Calculations on wurtzite CdSe (P63mc) with PBEsol yield a cell volume per atom of 28 Å^3/atom. Experiment gives it a volume of 28.05 Å³/atom (diffraction).

With PBEsol, we obtain for Ti4Zn3 (#191) a cell volume per atom of 15 Å^3/atom.

With HSE06, we obtain for Hf3ZrMo6Cr2 (#160) a cell volume per atom of 17 Å^3/atom.

Calculations on CSi3 (Cm) with PET-OMAD-S (machine-learned potential) yield a cell volume per atom of 14 Å^3/atom.

With SCAN, we obtain for TiAgCuSn (#216) a cell volume per atom of 17 Å^3/atom.

Calculations on Cd2Hg3Te5 (#160) with r²SCAN+SOC yield a cell volume per atom of 35 Å^3/atom.

With BEEF-vdW, we obtain for Ga2Al2P3Sb (#5) a cell volume per atom of 23 Å^3/atom.

With r²SCAN+rVV10, we obtain for MoO3-II (#11) (+3% (001) biaxial strain) a cell volume per atom of 13 Å^3/atom. As measured, unstrained MoO3 (Pnma) has a volume of 12.69 Å³/atom (diffraction).

Calculations on PbHg2ZnSe4 (#6) with PET-MAD-S 1.6 (machine-learned potential) yield a cell volume per atom of 29 Å^3/atom.

Calculations on FeSi-type CrSi with MS1 yield a cell volume per atom of 12 Å^3/atom. When it is measured, the volume is 12.33 Å³/atom (diffraction).

With PET-MAD-S 1.6 (machine-learned potential), we obtain for InGaSbP (#129) a cell volume per atom of 22 Å^3/atom.

Calculations on Ga3AlN2As2 (#42) with TM yield a cell volume per atom of 16 Å^3/atom.